We ran DFT (PBEsol) on Ba1 La1 O6 Ru1 Sr1 in R3, no. 146 and found that its computed band gap is 0.2 eV.
We ran WC on the (110) surface of β-tin Si in I41/amd (6.7 Å film) and found that its computed band gap is 0.0 eV. As measured, bulk Si (diamond cubic, Fd-3m) has a band gap of 1.12 eV (300 K, absorptance spectroscopy with Tauc analysis).
When the (11-20) facet of Au2 Bi1 In1 Sb2 in R3m, no. 160 (9.3 Å film) is calculated with DFT (PBE), the computed band gap is 0.0 eV.
When Ge3 N8 Si3 in R-3m, no. 166 is calculated with hybrid DFT (HSE06), the computed band gap is 3.0 eV.
When the (0 0 1) facet of Hf1 O5 Y2 in Cmcm, no. 63 (10.9 Å film) is calculated with HSE06@PBE, the computed band gap is 4.5 eV.
We ran hybrid DFT (HSE06) on a 2D sheet of Hf2 Pt2 S1 Se7 and found that its computed band gap is 1.4 eV.
When a slab model of the (110) surface of Cd1 Hf1 (about 9 Å thick ({100} on the underlying cubic axes), with Ga for the outermost Cd) is calculated with DFT (r2SCAN), the computed band gap is 0.0 eV.
When the (11-20) facet of In3 S1 Se1 Te1 in P3m1, no. 156 (6.2 Å film) is calculated with DFT (PBEsol), the computed band gap is 0.0 eV.
We ran PBE0@PBE on Al2AsSb in R3m and found that its computed band gap is 1.8 eV.
We ran DFT (PBEsol) on F1 H2 K9 Te3 in P-3m1, no. 164 and found that its computed band gap is 3.0 eV.
When Hf1 O8 Pb1 Si2 in Cmm2, no. 35 is calculated with HSEsol, the computed band gap is 2.3 eV.
We ran HSE06@PBE on Hf1 N4 O4 W2 Zr1 in Cm, no. 8 and found that its computed band gap is 2.4 eV.
We ran HSE06@PBE on the (0001) facet of corundum-type In2O3 (7.3 Å film) and found that its computed band gap is 3.0 eV. When bulk In2O3 (corundum type, R-3c) is measured, the band gap is 3.0 eV (approximate).
When the (1 0 0) facet of Nb1 O4 V1 in Imm2, no. 44 (8.0 Å film) is calculated with DFT (PBEsol), the computed band gap is 0.0 eV.
When the (1 1 0) facet of zinc-blende SiGe (7.9 Å film, hydrogen-capped) is calculated with HSEsol, the computed band gap is 1.8 eV. In the lab, Si0.5Ge0.5 (alloy, amorphous) shows an optical gap of 1.43 eV (film, hydrogenated a-Si,Ge:H, about 50 at.% Ge, magnetron sputtered, Tauc plot).
We ran DFT-LDA on Se2 Te2 V1 Zr1 in Pm, no. 6 and found that its computed band gap is 0.0 eV.